Simulation summary

[r²SCAN+U] Cr4F12K3 (R-3m): calculated density = 3.36 g/cc, formation energy with respect to competing phases = 28 meV per atom
[GGA-PBE] Cr4GaS8 (F-43m): V/N = 18.0 Å^3/atom
[r²SCAN] Ag2F8Na5 (Immm): largest atomic magnetic moment = 0.38 Bohr magnetons, net magnetization = 0.00 T, energy change from FM to the most stable non-FM ordering = -7.2 meV per magnetic atom
[r²SCANh] In2S4Zn (I-4): magnetic moment = 0.00 Bohr magnetons per atom
[BEEF-vdW] HMnO3Sb (Cc): calculated density = 4.29 g/cc
[r²SCAN] Ba2Mn3O8 (C2/m): formation energy per atom = -2.40 eV/atom
[HSE] AgS4TaTl2 (Fddd): theoretical bandgap = 2.67 eV
[r²SCAN+rVV10] RbRuBrF5 (P21/m): V/N = 17.2 Å^3/atom
[r²SCAN] FeO6Re2 (P4_2/mnm): largest atomic magnetic moment = 3.56 Bohr magnetons, net magnetization = 0.00 T, modulus of the electron spin polarization P(EF) = 0.0 %, energy change from FM to the most stable non-FM ordering = -99.6 meV per magnetic atom
[r²SCAN] F6Hg4Pb (P4/nmm): magnetic moment = 0.00 Bohr magnetons per atom
[r²SCAN] AsCa3N (Pnma): magnetic moment = 0.00 Bohr magnetons per atom
[r²SCAN] FeLi4O6Sb (C2): largest atomic magnetic moment = 3.92 Bohr magnetons, net magnetization = 0.00 T, energy change from FM to the most stable non-FM ordering = -4 meV per magnetic atom
[r²SCAN] MgVReO7 (P21): magnetic moment = 0.00 Bohr magnetons per atom
[r²SCAN] AsFeMn (Pnma): magnetic moment = 0.64 Bohr magnetons per atom
[r²SCAN+rVV10] Cs2S4Zn3 (Ibam): magnetic moment = 0.00 Bohr magnetons per atom
[r²SCAN+U] BiCrO3 (C2): largest atomic magnetic moment = 2.12 Bohr magnetons, net magnetization = 0.39 T, energy change from FM to the most stable non-FM ordering = 10 meV per magnetic atom; vs measured: BiCrO3 (C2/c): saturation moment per atom 0.01 μB (in a saturating field, approximate weak net moment of antiferromagnet, below 120 K); BiCrO3 (C2/c): ordered moment 2.55 μB (for Cr, by neutron diffraction)